DFT results

Task: estimate the r2SCAN meta-GGA result for a (110)-oriented rock salt ZnO surface in Fm-3m (t_film = 6.0 Å).
Answer: conduction band minimum below the vacuum level 4.87 eV
Measurements on ZnO (P63mc) find an electron affinity of 4.5 eV.

Q: What does DFT (PBEsol) give for the (11-20) surface of MgZnO2 in R3m (4.8 Å film)?
A: The specific surface energy is 1.25 J/m².

Q: What does DFT (PBEsol) give for Se substituting for S in KFeS2 in C2/c (1 in 16) (remark: doubtful)?
A: The cell spin magnetic moment is 0.000 μ_B.

Q: What does DFT (PBE) give for a (010)-oriented ZnPbS2 surface in Cm (t_film = 7.5 Å) (remark: doubtful: the cells may differ in a second way, such as a distortion that only some of them made, so their differences needn't come from the stated change)?
A: The VBM depth below vacuum is 5.21 eV.

Task: estimate the DFT (PBEsol) result for a neutral vacant O site (site 2 of 2) in Ti2CaSrO6 in I-42m (supercell size: 40 atoms, reference: pure elements).
Answer: defect formation energy 5.46 eV

Q: What does MACE-MPA-0 (machine-learned potential) give for Cs2PtCl6 in Fm-3m?
A: The cell volume per atom is 34.0 Å^3/atom.
As measured, it has a volume of 29.35 Å³/atom (diffraction).

Q: What does DFT-LDA give for a (110)-oriented InSb surface (t_film = 11.4 Å)?
A: The calculated minimum direct band gap is 0.595 eV.
When bulk InSb (ZnS type, F-43m) is measured, the band gap is 0.17 eV (298 K).

Q: What does DFT (PBE) give for a (100)-oriented trirutile Ta2MgO6 surface (t_film = 7.2 Å)?
A: The specific surface energy is 1.03 J/m².

Q: What does DFT (PBE) give for Zn2SeTe in P-4m2?
A: The a-axis lattice constant is 4.211 Å and the lattice parameter c is 5.935 Å.

Task: estimate the MACE-MPA-0 (machine-learned potential) result for IrTiO4 in Cmmm.
Answer: heat of formation -1.95 eV/atom

Task: estimate the PET-OMat-S+D3(BJ) (machine-learned potential) result for a S-on-Cl substitution (site 2 of 2) in Li4Cl3Br in Cmmm (1 out of 12).
Answer: energy of substitution 2.89 eV

Task: estimate the DFT-LDA result for a sheet of CrOBr in Pmmn (1 layer).
Answer: largest local spin magnetic moment μ_spin 3.034 μ_B

Q: What does MACE-MPA-0 (machine-learned potential) give for a (010)-oriented InScLa2O6 surface in P21/c (t_film = 5.9 Å)?
A: The specific surface energy is 1.00 J/m².

Task: estimate the DFT-LDA result for a (111)-oriented SnCs2Cl6 surface in Fm-3m (t_film = 17.3 Å).
Answer: average nearest-neighbor distance ⟨d_NN⟩ 2.670 Å, film thickness (nucleus to nucleus) 14.38 Å and minimum interatomic distance 2.423 Å

Q: What does SevenNet-l3i5 (machine-learned potential) give for a (001)-oriented orthorhombic PtGe surface (t_film = 9.1 Å)?
A: The specific surface energy is 0.88 J/m².

Q: What does PBE+D3 give for a (010)-oriented GaInPAs surface in Cm (t_film = 8.2 Å) (remark: doubtful: it includes the strain energy of another functional's geometry)?
A: The specific surface energy is 0.60 J/m².

Task: estimate the r²SCAN+D3(BJ) result for WMoS2Se2 in Cm.
Answer: calculated largest E_g near the Fermi energy 0.990 eV and calculated HOMO-LUMO gap 0.990 eV
Measurements on WMoS2Se2 (alloy, P63/mmc) find an optical gap of 1.74 eV (nanostructure, UV-Vis absorbance).

Task: estimate the DFT (PBEsol) result for a (010)-oriented orthorhombic Sr2Si surface (t_film = 10.3 Å) (remark: doubtful: it includes the strain energy of another functional's geometry).
Answer: specific surface energy 0.64 J/m²

Task: estimate the r2SCAN meta-GGA result for a neutral monovacancy in α-Ti (supercell size: 36 atoms, reference: pure elements).
Answer: defect formation energy 2.33 eV
In experiments on Ti (P63/mmc), the vacancy formation energy is 1.27 eV.

Task: estimate the DFT (PBE) result for the (100) surface of Ga3PAsSb in Imm2 (8.1 Å film).
Answer: conduction band minimum below the vacuum level 4.02 eV

Task: estimate the DFT (PBE) result for NiTiSi2 in Pmn21.
Answer: a-axis lattice constant 3.808 Å, unit cell dimension b 5.523 Å, lattice parameter c 4.986 Å, volumetric mass density 5.154 g cm⁻³, average nearest-neighbor distance ⟨d_NN⟩ 2.423 Å and minimum interatomic distance 2.368 Å

Task: estimate the DFT (PBEsol) result for Si2SnGe in P4/mmm (remark: doubtful).
Answer: near-Fermi-level density of states (DOS, window half-width ≈ 0.2 eV) 0.510 states/eV per atom and ⟨v_F⟩ 10.76 10⁵ m/s

Task: estimate the DFT (PBEsol) result for Ni6CoMn in P4/mmm.
Answer: cell volume per atom 10.6 Å^3/atom

Task: estimate the DFT (PBE) result for Fe2AlCo3 in P-3m1.
Answer: orientation-averaged ρλ product 13.15 10⁻¹⁶ Ω m², in-plane ρλ product 12.09 10⁻¹⁶ Ω m², ρλ along the c-axis 15.99 10⁻¹⁶ Ω m² and mixing enthalpy with respect to Pm-3m CoAl and Pm-3m CoFe -13.22 meV/atom

Q: What does HSE06@PBE give for Al6As2PSb3 in Cm?
A: The calculated band gap E_g is 1.09 eV.

Task: estimate the PET-OMat-S (machine-learned potential) result for NiPdSi2 in Pmc21.
Answer: heat of formation -0.49 eV/atom

Q: What does rSCAN give for GeSiO4 in P321 (remark: doubtful: it includes the strain energy of another functional's geometry)?
A: The heat of formation is -2.37 eV/atom.

Q: What does DFT (PBEsol) give for Cd8SeS3Te4 in P3m1?
A: The volumetric mass density is 5.512 g cm⁻³, the average nearest-neighbor distance ⟨d_NN⟩ is 2.614 Å, the a-axis lattice constant is 8.760 Å, the lattice parameter c is 7.185 Å, the average nearest-neighbor distance around S (CN = 4) is 2.581 Å and the average nearest-neighbor distance around Se (CN = 4) is 2.676 Å.

Task: estimate the DFT-LDA result for an isolated sheet of 2H-WTe2 in P63/mmc (number of layers: 2).
Answer: conduction band minimum below the vacuum level 3.90 eV

Task: estimate the DFT (PBE) result for a (110)-oriented ScYN2 surface in P4/mmm (t_film = 9.5 Å).
Answer: average nearest-neighbor distance ⟨d_NN⟩ 2.251 Å, film thickness (nucleus to nucleus) 7.198 Å and minimum interatomic distance 2.134 Å

Q: What does DFT (PBE) give for a (11-20)-oriented 15R-ZnS surface (t_film = 5.8 Å)?
A: The VBM depth below vacuum is 6.16 eV.
When ZnS (phase not stated) is measured, the ionisation energy is 7.6 eV.

Task: estimate the DFT (PBEsol) result for a (100)-oriented theta-Al2O3 surface (t_film = 17.2 Å).
Answer: conduction band minimum below the vacuum level 2.52 eV
In the lab, Al2O3 (amorphous) shows an electron affinity of 3 eV.